Simulation summary

Al2PAs in #156 | DFT-r2SCAN | calculated Eg (direct): 2.356 eV
In2ScAlN4 in #160, -1% equibiaxial strain in (0001) | DFT (LDA) | calculated Eg (direct): 1.656 eV
SnGeN2 in #46, +1.5% equibiaxial strain in (001) | DFT-PBEsol | calculated Eg (direct): 1.443 eV
Hf3SiO8 in #12, under biaxial strain of +2% in the (010) plane, other dimensions fixed | GLLB-SC | calculated Eg (direct): 5.456 eV
In2GeSiO7 in #8 | GW (G₀W₀@PBE) | calculated Eg (direct): 4.361 eV
ScInN2 in #6, +3% [100] uniaxial strain, lateral dimensions fixed | DFT-PBEsol | calculated Eg (direct): 1.413 eV
HfSiC2 in P63mc, +0.8% biaxial strain in the (0001) plane | DFT-PBEsol | calculated Eg (direct): 1.046 eV
LaYGa2O6 in P4/mmm, at 6 GPa | optB88-vdW | calculated Eg (direct): 3.566 eV
germanium(II) sulfide, freestanding sheet | HSE06@PBE | calculated Eg (direct): 2.642 eV
In2GaAlO6 in #187, +1.2% equibiaxial strain in (0001) | MS2 | calculated Eg (direct): 2.289 eV
tin(II) oxide in #36 | GW (G₀W₀@PBE) | calculated Eg (direct): 2.049 eV [measured: SnO (P4/nmm): smallest direct gap 2.27 eV]
InAl7N8 in #156 | TASK | calculated Eg (direct): 2.304 eV
1T-HfSe2 in P-3m1 | DFT (LDA) | calculated Eg (direct): 1.280 eV [measured: smallest direct gap 2.02 eV (1T, reflectivity)]
chalcostibite copper antimony disulphide in #62, +1.6% equibiaxial strain in (001) | DFT-HSE06 | calculated Eg (direct): 1.530 eV [measured: unstrained CuSbS2 (Pnma): smallest direct gap 1.45 eV (powder, diffuse reflectance)]
WMoS2Te2, freestanding sheet, +4.8% equibiaxial in-plane strain | HSE06@PBE | calculated Eg (direct): 1.129 eV
HfZr3Se8 in P-4m2, at 1.5 GPa | PBE0@PBE (remark: doubtful: the step to a band edge, which was taken from another method's bands, may not hold here) | calculated Eg (direct): 1.877 eV